Simulation summary

| Crystal | Space group | System | Theory | Remark | Result | experiment |
|---|---|---|---|---|---|---|
| LaAgPb | P63mc, no. 186 | - | DFT (r2SCAN) | - | formation energy from the elements -0.6 eV per atom | - |
| Sc2TiPt3 | Immm | - | DFT (r2SCAN) | - | cell volume per atom 18 Å³ per atom | - |
| Mg2CdZnO4 | I-42m, no. 121 | - | DFT (r2SCAN) | - | formation energy from the elements -2.1 eV per atom | - |
| ZnSiAsP | I212121, no. 24 | - | the study of doping limits (r2SCAN, against HSE06's band edges) | - | n-type Fermi-level limit below E_C 0.16 eV; p-type Fermi-level pinning energy above the valence-band maximum -0.20 eV | - |
| kesterite-type Cu2MgSnSe4 | - | - | DFT (r2SCAN) | - | cell volume per atom 24 Å³ per atom | - |
| KDyTiO4 | Pbcm | - | DFT (r2SCAN) | 4f moments left out | net spin moment 0.0 Bohr magnetons per atom | - |
| Ti5MoN6 | C2/m, no. 12 | Pd in dilute solid solution | DFT (r2SCAN) | - | enthalpy of dissolution per Pd atom 2.84 eV; ΔH_sol(Pd) at saturation 3.01 eV; volume change per Pd solute atom 4.0 Å³ | - |
| Fe4Ni | I4/m, no. 87 | - | DFT (r2SCAN) | - | cell volume per atom 12 Å³ per atom | - |
| CdBe2S3 | Fdd2, no. 43 | - | G0W0 with spin-orbit coupling | - | calculated VBM–CBM gap 4.6 eV | - |
| Tl2HgTe2 | Pbam, no. 55 | - | r2SCAN+rVV10 | - | shear elastic modulus 5 GPa; Young's modulus (Y) 14 GPa | - |
| Bi2Se3 | C2/m, no. 12 | - | r2SCAN+rVV10 | - | net spin moment 0.0 Bohr magnetons per atom | - |
| BaLaH5 | I41md, no. 109 | - | DFT (r2SCAN) | - | theoretical density 4.61 g cm⁻³; signed distance to the hull of all other phases (positive above) 14 meV per atom; E_coh per atom 3.17 eV per atom | - |
| Y3AlN(110) slab | Pm-3m, no. 221 | - | r2SCAN+rVV10 | - | workfunction 2.7 eV | - |
| ABW-type CsFeSiO4(100) slab | - | - | r2SCAN+U | may be polar | specific surface energy 0.9 J m⁻² | - |
| Ba2GeSb2 | P21/c, no. 14 | - | r2SCAN+rVV10 | - | net spin moment 0.0 Bohr magnetons per atom | - |
| CaAl2Se2S2 | Cccm | - | r2SCAN+rVV10 | - | cell volume per atom 23 Å³ per atom | - |
| FeVMoO7 | P-1 | - | r2SCAN+U | - | shear elastic modulus 25 GPa; Young's modulus (Y) 68 GPa | - |
| MgGeTeO6 | P42nm | (210) surface | r2SCAN+rVV10 | may be polar | specific surface energy 1.8 J m⁻² | - |
| Sr16V7MoO32 | P-1 | - | r2SCAN+U | - | net spin moment 0.0 Bohr magnetons per atom | - |
| Sn3WO6 | C2/c | (010) surface | r2SCAN+rVV10 | the crystal distorts in a learned potential | ionization energy (IE) calculated with a semilocal XC functional 4.72 eV; electron affinity at the semilocal level 3.39 eV | - |
| BaLa2ZnO5 | I4/mcm, no. 140 | - | DD-r2SCANH with spin-orbit coupling | - | calculated VBM–CBM gap 5.5 eV | optical gap = 4.7 eV (roughly, from a Tauc plot for an indirect gap, at an unstated temperature, by diffuse reflectance, on a powder) |
| Mg4CdTl3 | P4/mmm | (110) surface | DFT (r2SCAN) | - | workfunction 3.8 eV | - |
| Mg2HgZnTe4 | I-42m, no. 121 | - | hybrid DFT (HSE06) | - | calculated E_g (direct) 1.85 eV | - |
| Nb3Te2(001) slab | I4/mmm, no. 139 | slab: large | BEEF-vdW, on RPBE's structures | - | E_ads(H) from BEEF-vdW 0.29 eV | - |